{"compound": "CeSi2", "space_group": "I41/amd", "method": "DFT (r2SCAN)", "maximum local magnetic moment [Bohr magnetons]": 0.81, "magnetization [T]": 0.17, "abs(P(EF)) [%]": 14}
{"compound": "WCoCsCl6", "space_group": "P-6m2", "method": "r2SCAN+U+rVV10", "maximum local magnetic moment [Bohr magnetons]": 2.64, "magnetization [T]": 0.00}
{"compound": "Cu4PbBaO6", "space_group": "C2221", "method": "DFT (r2SCAN)", "maximum local magnetic moment [Bohr magnetons]": 0.58, "magnetization [T]": 0.00, "energy change from FM to the most stable non-FM ordering [meV per magnetic atom]": -79}
{"compound": "MnF3", "space_group": "R-3", "method": "r2SCAN+U", "maximum local magnetic moment [Bohr magnetons]": 3.94, "magnetization [T]": 0.87, "energy change from FM to the most stable non-FM ordering [meV per magnetic atom]": 64, "experiment": "MnF3 (monoclinic, C2/c): ordered moment = 4 μB (for Mn, 4.2 K)"}
{"compound": "Co2FeHf2Si", "space_group": "Cmcm", "method": "DFT (r2SCAN)", "remark": "the magnetic order is undecided", "maximum local magnetic moment [Bohr magnetons]": 2.30, "magnetization [T]": 0.36, "abs(P(EF)) [%]": 7, "energy change from FM to the most stable non-FM ordering [meV per magnetic atom]": 1.4}
{"compound": "C-type Gd2O3", "method": "hybrid DFT (HSE06)", "maximum local magnetic moment [Bohr magnetons]": 6.88, "magnetization [T]": 0.00, "energy change from FM to the most stable non-FM ordering [meV per magnetic atom]": -3}
{"compound": "AlOsMnCr", "space_group": "F-43m", "method": "DFT (r2SCAN)", "maximum local magnetic moment [Bohr magnetons]": 3.36, "magnetization [T]": 0.01, "abs(P(EF)) [%]": 83, "energy change from FM to the most stable non-FM ordering [meV per magnetic atom]": -423}
{"compound": "MnNi3P2", "space_group": "Pn-3m", "method": "DFT (r2SCAN)", "maximum local magnetic moment [Bohr magnetons]": 2.63, "magnetization [T]": 0.00, "abs(P(EF)) [%]": 0.0, "energy change from FM to the most stable non-FM ordering [meV per magnetic atom]": -109}
{"compound": "Cu2F5", "space_group": "C2/c", "method": "r2SCAN+rVV10", "maximum local magnetic moment [Bohr magnetons]": 0.97, "magnetization [T]": 0.00}
{"compound": "CoBeF4", "space_group": "I-4", "method": "r2SCAN+U", "remark": "the magnetic order is undecided", "maximum local magnetic moment [Bohr magnetons]": 2.56, "magnetization [T]": 0.36, "energy change from FM to the most stable non-FM ordering [meV per magnetic atom]": 0.0}
{"compound": "Pa2CuO6", "space_group": "P21/c", "method": "DFT (r2SCAN)", "remark": "the magnetic order is undecided", "maximum local magnetic moment [Bohr magnetons]": 0.66, "magnetization [T]": 0.10, "energy change from FM to the most stable non-FM ordering [meV per magnetic atom]": 0.0}
{"compound": "Ir2YK3O9", "space_group": "P63/mmc", "method": "hybrid DFT (HSE06)", "maximum local magnetic moment [Bohr magnetons]": 1.08, "magnetization [T]": 0.00, "energy change from FM to the most stable non-FM ordering [meV per magnetic atom]": -127}
{"compound": "GdTe", "space_group": "Fm-3m", "method": "DFT (r2SCAN)", "maximum local magnetic moment [Bohr magnetons]": 7.15, "magnetization [T]": 0.00, "abs(P(EF)) [%]": 0.0, "energy change from FM to the most stable non-FM ordering [meV per magnetic atom]": -55}
{"compound": "MnS", "space_group": "P3m1", "method": "DFT (r2SCAN)", "maximum local magnetic moment [Bohr magnetons]": 4.14, "magnetization [T]": 0.00, "energy change from FM to the most stable non-FM ordering [meV per magnetic atom]": -184, "experiment": "MnS (Fm-3m): ordered moment = 4.54 μB (powder, for Mn, 4.2 K, neutron diffraction)"}
{"compound": "tetragonal CrRbF3 perovskite", "space_group": "I4/mcm", "method": "r2SCAN+U+rVV10", "maximum local magnetic moment [Bohr magnetons]": 3.10, "magnetization [T]": 0.00, "energy change from FM to the most stable non-FM ordering [meV per magnetic atom]": -3}
{"compound": "Ni2ZnO4", "space_group": "Imma", "method": "r2SCAN+U", "maximum local magnetic moment [Bohr magnetons]": 1.67, "magnetization [T]": 0.00, "energy change from FM to the most stable non-FM ordering [meV per magnetic atom]": -102}